DFT results

8H-SiC in P63mc by r2SCAN+rVV10 with independent particles and HSE06's gap, at long wavelengths => Δn(ω→0) in the IPA 0.028, static refractive index in the independent-particle approximation 2.50 [lab value: SiC (8-layer polytype, P63mc): size of the birefringence = 0.0377 (doped, at 584 nm, interference fringes in a prism); SiC (wurtzite, P63mc): refractive index = 2.648 (at 589.5 nm)]
Ge2MgS14Sm6 in P3, trigonal by hybrid DFT (HSE06) (remark: 4f levels left out) => calculated energy gap 2.9 eV
Rb2Te5 in C2/m, (22-1) surface by DFT (r2SCAN) => surface energy γ 0.2 J m-2
La2Ni4ZnSi3 in P-4m2 by DFT (r2SCAN) => formation energy from the elements -0.7 eV/atom
CdCu2SnTe4 in I-42m, tetragonal by r2SCAN, harmonic => one-dimensional root-mean-square displacement of tin at 298 K from r2SCAN 0.1099 Å
LaRhSe3 in Pnma, orthorhombic by r2SCAN+rVV10 => net magnetization 0.0 μB per atom
Al2IrSi2 in C2/m, monoclinic by DFT (r2SCAN) => net magnetization 0.0 μB per atom
CdGa4Sb4S in R3m, temperature: 900 by a constant relaxation time in r2SCAN with spin-orbit coupling => thermopower of the undoped material at 900 K -94 μV K⁻¹